compound  space group  case  method  remark  volume per atom [Å^3/atom]  measured
ZnPtHf  Cmcm  -  r²SCAN  -  17.0  -
ScAgSO₅  C2/c  -  r2SCAN-L  -  13.1  -
Cs₃F₂Cl  P3̄m1  -  r2SCAN+SOC  -  31.5  -
CoNbP  P6̄2m  -  SOGGA  -  12.4  -
Sn₂CP₄  Aea2  -  PBEsol  -  23.7  -
CuScS₂  P4̄2₁m  -  r²SCAN  -  17.7  CuScS2 (P3m1): volume = 18.40 Å³/atom (diffraction)
CoTa₂P  Amm2  -  PBEsol  -  14.0  -
orthorhombic tungsten diphosphide  -  -  r²SCAN  -  14.8  volume = 14.64 Å³/atom (diffraction)
face-centered cubic platinum  -  (111)-plane biaxial strain: +0.75%  optB86b-vdW  -  15.5  unstrained Pt (Fm-3m): volume = 15.09 Å³/atom (diffraction)
In₄NSb₃  Cm  -  r²SCAN  -  29.2  -
NiWO4  P2/c  -1.5% biaxial strain in the (100) plane  r²SCAN  not the ground state  10.4  unstrained NiWO4 (P2/c): volume = 10.65 Å³/atom (diffraction)
ZnLiRbO₂  C2/m  -  r²SCAN  -  13.6  -
Ni₃CoMn₂Sc₂  Fmmm  -  SevenNet-l3i5 (machine-learned potential)  doubtful: it relaxed to a cell whose proportions differ from the given one's by over 8%  13.6  -
InB3N2As2  P3m1  -  r2SCAN-L  -  12.5  -
V₂Rb₂Br₅Cl  Amm2  -  PBEsol  not the ground state  28.8  -
Ca2MgNSb  P4/mmm  -  HSE06  -  20.7  -
Ca₂AsSb₂  Immm  -  MACE-MPA-0 (machine-learned potential)  -  27.3  -
MAX-phase niobium gallium carbide  -  (101̄0)-plane biaxial strain: +1.6%  r²SCAN  -  14.7  -
wurtsalt ZrZnN₂  -  -  PET-OMAD-S (machine-learned potential)  -  12.0  -
ordered Si₀.₅Ge₀.₁₂₅Sn₀.₃₇₅  P4̄3m  -  TM  -  25.2  -
Y6PO12  R-3  -  HSE12s  -  12.7  -
InZnRbBr₆  P312  -  HSE06  -  35.7  -
PbS2  Fd-3m  -  PBEsol  -  25.7  -
ordered Mg₀.₈Zn₀.₂O  Immm  (010)-plane biaxial strain: -1%  PET-OMat-S (machine-learned potential)  -  9.6  -
GaAlPSb  Cc  -  PET-OMAD-S+D3(BJ) (machine-learned potential)  -  23.3  -
LiBeZrAu  F-43m  -  SCAN+rVV10  -  15.0  -
Al₃Pt₄W  P4/mmm  -  optB88-vdW  -  14.9  -
CdPb₄STe₄  R3m  -  r²SCAN  -  31.7  -
Sn₂LiNaBr₆  R3  -  r²SCAN  -  32.5  -
In₄CuAu  P4/mmm  (110)-plane biaxial strain: +0.5%  HSE06  -  22.6  -
ZnMg₂SSe₂  P3m1  -  r2SCAN+rVV10+SOC  -  23.7  -
silicon carbide (SiC)  Imm2  (010)-plane biaxial strain: +2.25%  PBEsol  -  11.2  unstrained SiC (R3m): volume = 10.34 Å³/atom (diffraction)